Calculated properties

Task: estimate the r2SCAN meta-GGA result for CeFe2B2C (I4/mmm).
Answer: density 6.80 g/cm³, energy above competing phases 62 meV/atom, cohesive energy 5.89 eV/atom and states at Fermi level 0.53 per eV per atom

Q: What does r2SCAN meta-GGA give for orthorhombic VMo2C2 (Cmcm, orthorhombic)?
A: The density is 8.22 g/cm³, the cohesive energy is 6.46 eV/atom and the states at Fermi level is 0.51 per eV per atom.

Q: What does r2SCANh give for tetragonal NaMnO2 (I41/amd, tetragonal)?
A: The formation energy is -1.95 eV/atom.

Q: What does DFT (PBE) give for orthorhombic Sc3SnB4 (Pmmm, orthorhombic)?
A: The density is 4.81 g/cm³, the energy above competing phases is 126 meV/atom, the cohesive energy is 5.73 eV/atom and the states at Fermi level is 0.36 per eV per atom.

Task: estimate the r2SCAN meta-GGA result for tetragonal Hf2Os2Ir4B (P4/mmm, tetragonal).
Answer: density 19.35 g/cm³, energy above competing phases 13 meV/atom, cohesive energy 7.82 eV/atom and states at Fermi level 0.31 per eV per atom

Q: What does r2SCAN meta-GGA give for rhombohedral MgNi3O6 (R3, rhombohedral)?
A: The formation energy is -1.42 eV/atom.

Task: estimate the r2SCAN meta-GGA result for open-framework Si (Si24).
Answer: calculated least direct gap 0.78 eV
Experiment gives it a smallest direct gap of 1.51 eV (single crystal, optical absorption).

Q: What does r2SCAN meta-GGA give for hexagonal LaRu3Si2 (P6/mmm, hexagonal)?
A: The formation energy is -0.69 eV/atom.

Task: estimate the r2SCAN meta-GGA result for cubic double perovskite Sr2CrTaO6.
Answer: formation energy -3.16 eV/atom

Task: estimate the r2SCAN+rVV10 result for orthorhombic NiTa2S5 (Cmcm, orthorhombic).
Answer: formation energy -1.06 eV/atom

Q: What does r2SCAN+U give for orthorhombic LiMnNbO4 (Imma, orthorhombic)?
A: The calculated least direct gap is 2.02 eV.

Q: What does r2SCAN meta-GGA give for Cu3AgZn4 (Im-3m)?
A: The volume is 13.3 Å³/atom.

Task: estimate the AFQMC on cohesion (against r2SCAN) result for cubic KNa2Sb (Fm-3m, cubic).
Answer: correction by AFQMC to the cohesive energy 0.05 eV per atom

Task: estimate the r2SCAN meta-GGA result for SbBO4 (I41/amd).
Answer: volume 9.0 Å³/atom

Task: estimate the HSE06 hybrid DFT result for chalcopyrite MgSiP2 (I-42d).
Answer: calculated band gap 2.00 eV
Experimentally, it has a band gap of 2.34 eV (chalcopyrite, UV-vis-NIR transmittance).

Q: What does r2SCAN meta-GGA give for monoclinic SrCuF5 (C2/c, monoclinic)?
A: The largest altermagnetic splitting is 0.11 eV, the mean altermagnetic splitting is 0.021 eV and the lead of the best altermagnetic order over the best other is 0.1 meV per magnetic atom.

Task: estimate the r2SCAN+U+rVV10 result for Mn12F23 (P1).
Answer: density 4.04 g/cm³ and energy above competing phases 46 meV/atom

Task: estimate the r2SCAN meta-GGA result for monoclinic CoB2O4 (Pc, monoclinic).
Answer: largest atomic moment 2.47 μB, magnetisation 0.00 T and lead of parallel spins over the best other order -12.2 meV per magnetic atom

Task: estimate the DFT (PBE) result for monoclinic CsCuCl5 (C2/c, monoclinic).
Answer: volume 33.5 Å³/atom

Task: estimate the optB86b-vdW result for NaSiO2(OH) (P1).
Answer: magnetic moment 0.00 μB/atom

Task: estimate the r2SCAN meta-GGA result for monoclinic La2CuPtO6 (P21/m, monoclinic).
Answer: formation energy -2.27 eV/atom

Q: What does r2SCAN+rVV10 give for orthorhombic Ca2CO4 (Fddd, orthorhombic)?
A: The formation energy is -2.52 eV/atom.

Q: What does r2SCAN meta-GGA give for tetragonal SrPbI (P4/nmm, tetragonal)?
A: The bulk modulus is 28 GPa.

Q: What does r2SCAN meta-GGA give for cubic PuB12 (Fm-3m, cubic)?
A: The magnetic moment is 0.35 μB/atom.